Simulation summary

With MACE-MPA-0 (machine-learned potential), we obtain for Sr2SiGeO6 (Fm-3m) a mean atomic volume of 11 Å^3/atom.
With LDA, we obtain for Au6GeRb2Si (#160) a mean atomic volume of 23 Å^3/atom.
Calculations on AlGa2In4P7 (#44) with r2SCAN yield a mean atomic volume of 23 Å^3/atom.
Calculations on CdGaZr4 (#97) (uniaxial strain ε = +1% along [110]) with HSEsol+SOC yield a mean atomic volume of 21 Å^3/atom.
Calculations on C4MoSi2Ti (#156) with PET-OMat-S (machine-learned potential) yield a mean atomic volume of 12 Å^3/atom.
With TM, we obtain for Al3As2GaN2 (#156) a mean atomic volume of 16 Å^3/atom.
Calculations on Al4SnSb (P4/mmm) with PBEsol yield a mean atomic volume of 23 Å^3/atom.
With LDA, we obtain for AgAuHf8Rh2 (#139) a mean atomic volume of 18 Å^3/atom.
Calculations on Al3Cu2Ni (#123) with HSE12s yield a mean atomic volume of 13 Å^3/atom.
With HSE06, we obtain for MgZrZn (P4/nmm) a mean atomic volume of 20 Å^3/atom.
Calculations on molybdenum (under biaxial strain of -0.8% in the (111) plane) with EAM (force field) yield a mean atomic volume of 15 Å^3/atom. In the lab, unstrained Mo (Im-3m) shows a volume of 15.57 Å³/atom (diffraction).
With PBEsol, we obtain for F4SSe3Zn4 (#1) a mean atomic volume of 21 Å^3/atom.
Calculations on Cd3Zr2 (#129) with PBEsol yield a mean atomic volume of 21 Å^3/atom.
With PBEsol, we obtain for LaSSeY (#8) a mean atomic volume of 24 Å^3/atom.
Calculations on KRbAsOF5 (Imm2) with r2SCAN+D4 yield a mean atomic volume of 16 Å^3/atom.
With LDA, we obtain for HfMgNi4 (#216) a mean atomic volume of 12 Å^3/atom.
Calculations on SiW6Zn (#200) with HSE06 yield a mean atomic volume of 15 Å^3/atom.
Calculations on HfIr3 (Pm-3m) with SCAN yield a mean atomic volume of 15 Å^3/atom. In the lab, it shows a volume of 15.13 Å³/atom (diffraction).
With r2SCAN, we obtain for AlC2Nb2 (#71) a mean atomic volume of 12 Å^3/atom.
With PET-OMat-S (machine-learned potential), we obtain for Cd2Te3Zn (#36) a mean atomic volume of 34 Å^3/atom.
With PBEsol+U, we obtain for Be4Se5Zn (#119) a mean atomic volume of 18 Å^3/atom.
With PBEsol, we obtain for Nb5Ta2 (#139) a mean atomic volume of 18 Å^3/atom.
Calculations on Al4LaY5 (#123) with PBEsol yield a mean atomic volume of 25 Å^3/atom.
Calculations on SbSe2 (C2/m) with rev-vdW-DF2 yield a mean atomic volume of 29 Å^3/atom.
Calculations on Ba2FN (#166) with PBEsol yield a mean atomic volume of 23 Å^3/atom.
With r2SCAN+rVV10+SOC, we obtain for Ta3Mn3Ir3Al2Tl (Imm2) (-2.25% biaxial strain in the (001) plane) a mean atomic volume of 14 Å^3/atom.
With HSE06, we obtain for In2Rb (#74) a mean atomic volume of 34 Å^3/atom.
Calculations on Mg3S2Se2Te2Zn3 (#5) with PBEsol yield a mean atomic volume of 25 Å^3/atom.
With HSE06, we obtain for As4V (#15) a mean atomic volume of 19 Å^3/atom.
With r2SCAN+rVV10, we obtain for PdRuZr4 (#123) a mean atomic volume of 19 Å^3/atom.
With r2SCAN, we obtain for AgBrCl3Ga (#1) (uniaxial strain ε = -2% along [100]) a mean atomic volume of 30 Å^3/atom.
With PBEsol, we obtain for Li2S3ScSeY (#6) a mean atomic volume of 19 Å^3/atom.